DFT results

* Ti₃Fe₃Si₂B (P6̄2m): GGA-PBE max. atomic moment 0.83 μ_B, magnetic polarization J 0.00 T, magnitude of the spin polarization at the Fermi level 0.0 %, E(lowest non-FM order) − E(FM) -22 meV per magnetic atom
* MnAs₈Te (P2₁/m): r²SCAN net magnetization 0.00 μB per atom
* Mn₂O₄H (P2/m): r²SCAN+U atomic volume 8.8 Å³/atom
* PbCdSe₂ (P3m1), non-spin-polarized: r²SCAN+rVV10 atomic volume 29.4 Å³/atom
* rhombohedral BiI3 (R-3): r²SCAN+rVV10 net magnetization 0.00 μB per atom
* CoNi₄Si (Amm2): r²SCAN max. atomic moment 1.69 μ_B, magnetic polarization J 0.58 T, magnitude of the spin polarization at the Fermi level 46 %, E(lowest non-FM order) − E(FM) 22.7 meV per magnetic atom
* NaAuSb (Pmmn): r²SCAN atomic volume 25.3 Å³/atom
* Na₂CuMnF₆ (P2₁/c): r²SCAN+U theoretical density 3.85 g/cm³, decomposition energy ΔEd (compound minus competing phases) 8 meV/atom
* AgZn₂(PO₄)₂ (Pmna): r²SCAN theoretical density 4.09 g/cm³, energy of cohesion 4.52 eV/atom
* CsRbSe (P4/nmm): PBEsol, harmonic PBEsol frequency of the lowest zone-center optical mode (imaginary given as negative) 40 1/cm, ω_max(Γ) (PBEsol, no NAC) 107 1/cm, PBEsol-calculated frequency of the lowest-lying cell-doubling phonon (negative for an unstable mode) 25 1/cm, most negative phonon frequency (PBEsol, 0 if no imaginary modes) 0 1/cm, maximum lattice vibrational frequency at the PBEsol level 129 1/cm, average phonon frequency (PBEsol) 69 1/cm
* Y₃Pt₄Ga₄ (Immm): GGA-PBE atomic volume 19.3 Å³/atom
* MgSO₄ (magnesium sulfate) (I4₁/amd): GGA-PBE atomic volume 10.8 Å³/atom [observed: MgSO4 (Pnma): volume = 11.35 Å³/atom (diffraction)]
* Ag4GeO4 (P42/nmc): r²SCAN atomic volume 20.1 Å³/atom [observed: Ag4GeO4 (P-1): volume = 14.52 Å³/atom (diffraction)]
* Ti2AsTe2 (P-3m1): r²SCAN+rVV10 theoretical density 6.07 g/cm³, decomposition energy ΔEd (compound minus competing phases) -2 meV/atom, energy of cohesion 4.51 eV/atom, density of states at the Fermi level 0.44 per eV per atom
* AgInTe2 (P-4m2): HSE06 calculated direct band gap 0.68 eV, theoretical density 5.81 g/cm³, decomposition energy ΔEd (compound minus competing phases) 11 meV/atom [observed: AgInTe2 (I-42d): smallest direct gap = 1.12 eV (300 K, absorption); AgInTe2 (chalcopyrite, I-42d): density = 6.12 g/cm³ (X-ray)]
* PbVO(BO3) (Pnma): r²SCAN ΔHf -2.28 eV/atom